First-principles data

According to PBE+U, GdCoSb (space group Pnma, No. 62) has a lattice parameter a of 7.316 Å, a b-axis lattice constant of 4.503 Å and a lattice parameter c of 7.556 Å.
According to PBE+D3(BJ), InB6Sb7 (space group Fmm2, No. 42) has a formation energy per atom of 0.9 eV per atom.
According to DFT (LDA), Ti4Si3Ge (space group P2/m, No. 10) (under uniaxial strain of -0.75% in the [100] direction) has a density of electronic states g(E) within roughly 0.2 eV on either side of the Fermi level of 0.533 states/eV per atom.
At the DFT (PBEsol) level, WZrC2 (space group P3m1) shows a computed band gap of 0.0 eV.
At the WC level, PtSe (space group Fm-3m, No. 225) shows a stiffness matrix element C44 of 10.47 GPa and a ν (Hill average) of 0.400.
According to DFT (LDA), Ni3Ag3Sn2 (space group P-4m2) has a volume per atom of 15 Å^3/atom.
According to MACE-MPA-0 (machine-learned potential), SrSc2TiO6 (space group R3, No. 146) has a shear modulus (VRH average) of 60.90 GPa, a VRH-averaged elastic modulus E of 159.1 GPa, a stiffness matrix element C11 of 247.4 GPa, a stiffness matrix element C12 of 111.9 GPa, a stiffness matrix element C13 of 77.70 GPa and a stiffness matrix element C33 of 212.8 GPa.
At the DFT (r2SCAN) level, In2Ga3AlP6 (space group P3m1, No. 156) shows a computed smallest direct gap of 1.170 eV.
According to MACE-MPA-0 (machine-learned potential), KLaRu2O6 (space group Amm2, No. 38) has a shear modulus (VRH average) of 61.75 GPa, a VRH-averaged elastic modulus E of 161.9 GPa, a ν (Hill average) of 0.311, a longitudinal sound velocity v_l (polycrystalline) of 6.007 km/s, a transverse sound velocity v_t of the polycrystalline aggregate of 3.144 km/s and a θ_D from the mean sound velocity of 449.3 K.
According to DFT (PBE), VWO5 (space group I4mm, No. 107) (at 6 GPa) has a density of electronic states g(E) within roughly 0.2 eV on either side of the Fermi level of 0.310 states/eV per atom.
At the vdW-DF-cx level, Pb2SeTe (space group R-3m, No. 166) shows a volume per atom of 31 Å^3/atom.
According to PBE0@PBE, AlTaO4 (aluminum orthotantalate) (space group I-4m2, No. 119) (under biaxial strain of -3% in the (001) plane, other dimensions fixed) has a computed band gap of 4.7 eV.
According to DFT (PBE), Sn4S7Se (space group R3m, No. 160) has a lattice parameter a of 7.522 Å, a lattice parameter c of 18.20 Å, a ρ of 4.346 g cm⁻³ and an average nearest-neighbour interatomic distance of 2.609 Å.
At the DFT (r2SCAN) level, ZrTi3Si3Ge (space group Pm, No. 6) (+3.6% equibiaxial strain in (001)) shows a volume per atom of 17 Å^3/atom.
According to DFT (LDA), ZrVS2Se2 (space group Pm, No. 6) has a density of electronic states g(E) within roughly 0.2 eV on either side of the Fermi level of 0.616 states/eV per atom, a degree of spin polarisation around E_F of 43.74 % and a largest atomic spin magnetic moment of 0.752 μB.
According to DFT (PBE), MgCu2O4 (space group I41/a, No. 88) (at 1.5 GPa) has a volumetric strain of -1.166 %.
At the DFT (PBE) level, Ge4S3Se (space group R-3m, No. 166) (at 1.5 GPa) shows a volume per atom of 20 Å^3/atom.
According to GFN1-xTB (tight binding), Ga2AlP3 (space group I-4m2) (-0.8% biaxial strain in the (001) plane) has a frequency of the lowest Γ-point optical mode (negative values denote imaginary frequencies) of 86.73 1/cm.
According to DFT (PBE), InGa3PAs3 (space group Pmm2, No. 25) (under uniaxial strain of -1.5% in the [010] direction) has a maximum distance from In to its first-shell neighbors of 2.637 Å and a mean ε_trans of 0.346 %.
At the DFT (PBE) level, wurtzite AlN (space group P63mc) (at 6 GPa) shows a volumetric strain of -2.893 %.
At the DFT (PBEsol) level, AlCoPtNi (space group Pmmm) (-2% uniaxial strain along [001]) shows a density of electronic states g(E) within roughly 0.2 eV on either side of the Fermi level of 1.016 states/eV per atom, an average band velocity magnitude at E_F of 2.429 10⁵ m/s, a degree of spin polarisation around E_F of -54.42 %, a largest atomic spin magnetic moment of 1.187 μB, an energy difference ΔE with respect to the unstrained lattice of 1.973 meV atom⁻¹ and a uniaxial tensile stress (negative in compression) of -2.535 GPa.
According to PET-OMat-S (machine-learned potential), PtNiSi (space group F-43m, No. 216) (remark: doubtful: the cell is unstable against strain in DFT) has a stiffness matrix element C11 of 163.2 GPa, a stiffness matrix element C12 of 175.3 GPa and a stiffness matrix element C44 of -35.01 GPa.
At the DFT (PBE) level, SnSi5C6 (space group P3m1, No. 156) shows a hole effective mass (harmonic mean over directions) of 0.610 m0.
According to DFT (PBEsol), LaZn (space group Pm-3m, No. 221) has a volume per atom of 25 Å^3/atom. Experimentally, it has a volume of 26.37 Å³/atom (diffraction).
According to SevenNet-0 (machine-learned potential), WC-type NbN (space group P-6m2) (+2.25% biaxial strain in the (0001) plane) has an energy difference ΔE with respect to the unstrained lattice of 19.26 meV atom⁻¹ and an average of the two in-plane principal stresses (tension taken as positive) of 11.97 GPa.
At the DFT (LDA) level, 2H-WSe2 (space group P63/mmc) (-1% biaxial strain in the (0001) plane) shows a hole effective mass (harmonic mean over directions) of 0.723 m0. As measured, WSe2 (1H monolayer, P63/mmc) has a hole mass of 0.4 m_e (monolayer, doped, scanning SET compressibility).
According to BLYP+D3, Cs2PbZnBr6 (space group Pmm2) has a computed band gap of 1.7 eV.
According to rigid-ion Morse (force field), Ruddlesden-Popper Sr2TiO4 (space group I4/mmm) has a volume per atom of 14 Å^3/atom. When it is measured, the volume is 13.58 Å³/atom (diffraction).
According to r²SCAN+rVV10, Mo2SSe3 (space group P3m1, No. 156) has a computed band gap of 0.9 eV.
At the DFT (PBEsol) level, KEuHfWO6 (space group F-43m) (at 1.5 GPa) shows a magnetization M of 0.7 μB per atom.
According to DFT (PBEsol), Ge3C (space group P3m1) has a volume per atom of 17 Å^3/atom.
At the DFT (PBE) level, cubic perovskite lanthanum aluminium oxide (under uniaxial strain of +1% in the [001] direction) shows a volume per atom of 11 Å^3/atom. When unstrained LaAlO3 (Pm-3m) is measured, the volume is 11.11 Å³/atom (diffraction).